When TaNbMo<sub>4</sub>P<sub>6</sub> [Cm] (-4.5% (100) biaxial strain) is calculated with r²SCAN (remark: doubtful: the average over energy may be far from the value at the Fermi level itself, and can even change the other way), the density of states within about 0.4 eV of the Fermi energy is 0.415 states/eV per atom.

When Ge<sub>4</sub>S<sub>2</sub>SeTe [Pm] (+1% (001) biaxial strain) is calculated with rSCAN, the m<sub>h</sub>* (harmonic average over directions) is 0.636 m_0.

When ZrTiSi<sub>4</sub> [P2/c] is calculated with r²SCAN, the density of states within about 0.4 eV of the Fermi energy is 0.339 states/eV per atom.

We ran PBEsol on CeRu2Si2 [I4/mmm] and found that its net magnetic moment μ is 0.05 μB/atom.

We ran PBEsol on TiTaC<sub>2</sub> [R-3m] (+1.5% (0001) biaxial strain) and found that its relative change in the (0001) interplanar spacing is -0.922 %.

When LaSc<sub>2</sub>AlN<sub>4</sub> [P2/m] is calculated with PBE, the crystallographic density D<sub>x</sub> is 5.013 g/cm^3, the mean distance to the closest neighbouring atom is 2.204 angstrom, the lattice parameter along the a axis is 5.785 angstrom, the unit-cell parameter b is 3.224 angstrom, the lattice parameter c is 5.975 angstrom and the β (conventional cell) is 112.1 deg.

We ran PBEsol on ScGaN<sub>2</sub> [C2/m] (remark: doubtful: it includes the strain energy of another functional's geometry) and found that its formation enthalpy is -1.10 eV per atom.

We ran PBEsol on Zr3HfO8 [R-3m] (at 5 GPa) and found that its lattice parameter along the a axis is 3.553 angstrom, its lattice parameter c is 34.81 angstrom, its crystallographic density D<sub>x</sub> is 7.596 g/cm^3, its mean distance to the closest neighbouring atom is 2.170 angstrom, its shortest Zr–X distance (X in the first shell) is 2.177 angstrom and its longest Zr–neighbour distance in the first coordination sphere is 2.186 angstrom.

We ran SCAN on In3AlAs3Bi [R3m] (remark: doubtful: it includes the strain energy of another functional's geometry) and found that its formation enthalpy is -0.23 eV per atom.

We ran HSE06@PBE on In<sub>2</sub>Ga<sub>2</sub>SSe<sub>3</sub> [P3m1] and found that its theoretical band gap is 1.27 eV.

We ran MACE-MPA-0 (machine-learned potential) on Ge<sub>5</sub>Si<sub>7</sub> [Cm] (+0.5% (001) biaxial strain) and found that its energy difference ΔE with respect to the unstrained lattice is 0.434 meV atom⁻¹ and its ⟨σ<sub>∥</sub>⟩ (tension positive) is 0.643 GPa.

When Mg<sub>5</sub>S<sub>3</sub>Se<sub>2</sub> [R3m] is calculated with PBEsol, the m<sub>h</sub>* (harmonic average over directions) is 0.715 m_0.

We ran MACE-MPA-0 (machine-learned potential) on Ag [Im-3m] and found that its volume per atom is 18.3 Å³ per atom. In experiments on Ag (Fm-3m), the volume is 17.05 Å³/atom (293 K, diffraction).

We ran PBEsol on a sheet of HfSn<sub>2</sub>S<sub>5</sub>Se (biaxially strained in plane by -2.4%) and found that its mean distance to the closest neighbouring atom is 2.534 angstrom, its thickness excluding van der Waals radii is 3.164 angstrom, its shortest Sn–X distance (X in the first shell) is 2.524 angstrom and its longest Sn–neighbour distance in the first coordination sphere is 2.645 angstrom.

We ran rev-vdW-DF2 on Ge<sub>3</sub>C<sub>2</sub> [Imm2] (external pressure of 8 GPa) and found that its volume per atom is 13.2 Å³ per atom.

When Si6Ge5C [Cm] (+3.6% shear strain between [001] and [010]) is calculated with LDA (remark: doubtful: the gap is so narrow that the bands may be crossed or inverted), the theoretical minimum direct band gap is 0.292 eV.

When Pb<sub>2</sub>ZrSnO<sub>6</sub> [I4mm] (+1% (001) biaxial strain) is calculated with PBE, the relative change in the (001) interplanar spacing is -0.780 %.

When NaAuBr<sub>2</sub> [R-3m] (external pressure of 2 GPa) is calculated with r²SCAN, the (V − V<sub>0</sub>)/V<sub>0</sub> is -5.237 %.

We ran r²SCAN on Sr<sub>2</sub>HfTiO<sub>6</sub> [Amm2] (uniaxial [100] strain of +2.4%) (remark: doubtful) and found that its effective mass of electrons is 1.78 m_0.

We ran PBEsol on Co<sub>7</sub>Cu [C2/m] (uniaxial [001] strain of -1%) and found that its volume per atom is 10.6 Å³ per atom.

We ran PBE on Mg2CaHgTe4 [R3m] and found that its volume per atom is 29.0 Å³ per atom.

We ran SevenNet-0 (machine-learned potential) on CaCdZn<sub>6</sub>S<sub>8</sub> [P-42m] and found that its lowest zone-centre optic mode frequency (negative when imaginary) is 60.90 1/cm.

When AgAlTe<sub>2</sub> [Amm2] is calculated with LDA, the volume per atom is 26.1 Å³ per atom. In the lab, AgAlTe2 (I-42d) shows a volume of 29.31 Å³/atom (diffraction).

We ran PET-MAD-S 1.6 (machine-learned potential) on NaLiCl<sub>2</sub> [P4/mmm] (-3% (001) biaxial strain) and found that its volume per atom is 18.8 Å³ per atom.

When Ge<sub>4</sub>SSe<sub>2</sub>Te [Pm] is calculated with LDA+SOC (remark: doubtful), the effective mass of electrons is 0.24 m_0.

We ran revTPSS on Sr<sub>2</sub>ScNbO<sub>6</sub> [I4/m] and found that its m<sub>h</sub>* (harmonic average over directions) is 2.176 m_0.

When GdAg<sub>3</sub>B [Pm-3m] is calculated with revPBE, the net magnetic moment μ is 1.51 μB/atom.

We ran r²SCAN on In<sub>3</sub>GaN<sub>3</sub>As [Pm] (uniaxial [100] strain of -2.4%) and found that its density of states within about 0.2 eV of the Fermi energy is 0.093 states/eV per atom, its energy difference ΔE with respect to the unstrained lattice is 5.678 meV atom⁻¹ and its longitudinal stress in uniaxial tension (+) or compression (−) is -4.294 GPa.

When TaNbO<sub>4</sub> [P2<sub>1</sub>/c] (+3.6% (100) biaxial strain) is calculated with r²SCAN (remark: doubtful), the energy difference ΔE with respect to the unstrained lattice is 38.88 meV atom⁻¹.

We ran PBEsol on rutile TaO<sub>2</sub> (external pressure of 6 GPa) and found that its density of states within about 0.2 eV of the Fermi energy is 0.392 states/eV per atom.

We ran optB88-vdW on ZrNbCN [P4/mmm] (P4/mmm order with 33% unlike pairs) (remark: doubtful: it includes the strain energy of another functional's geometry) and found that its formation enthalpy is -1.21 eV per atom.

We ran MACE-MPA-0 (machine-learned potential) on RbV<sub>2</sub>O<sub>5</sub> [Pmmn] and found that its volume per atom is 17.0 Å³ per atom.